r²SCAN predicts that tetragonal ZnIr2Ge2 [P-4c2, #116] has an average volume per atom of 15.5 Å³ per atom.
r²SCAN predicts that tetragonal ZnCdGe2P4 [I-4, #82] has an average volume per atom of 21.2 Å³ per atom.
r2SCAN+U predicts that tetragonal Mo4AlCu2Cs3O16 [I-42d, #122] has an average volume per atom of 17.6 Å³ per atom.
r²SCAN gives rhombohedral Al6Zr5C9 [R-3m, #166] an average volume per atom of 12.1 Å³ per atom.
r2SCAN+rVV10 gives orthorhombic ZnBa2O3 [Immm, #71] an average volume per atom of 17.4 Å³ per atom. Experiment gives ZnBa2O3 (C2/c) a volume of 17.36 Å³/atom (diffraction).
r²SCAN predicts that orthorhombic GeB2O4 [Ama2, #40] has an average volume per atom of 9.1 Å³ per atom.
r2SCAN+rVV10 predicts that K4Na4Tl3InAl4F24 [P-42m] has an average volume per atom of 13.5 Å³ per atom.
r²SCAN gives Sc2Ta2Ni2Pt3 [I4/mmm] an average volume per atom of 16.1 Å³ per atom.
HSEsol gives Ba16Ag15Sb15PH [Amm2] an average volume per atom of 30.3 Å³ per atom.
r²SCAN predicts that VC [P4/mmm] has an average volume per atom of 9.1 Å³ per atom. As measured, VC (Fm-3m) has a volume of 9.14 Å³/atom (diffraction).
GGA-PBEsol gives cubic Pt7Sc [Fm-3m, #225] an average volume per atom of 15.3 Å³ per atom.
r2SCAN+rVV10 predicts that Th3O4Te2 [I4/mmm] has an average volume per atom of 20.3 Å³ per atom.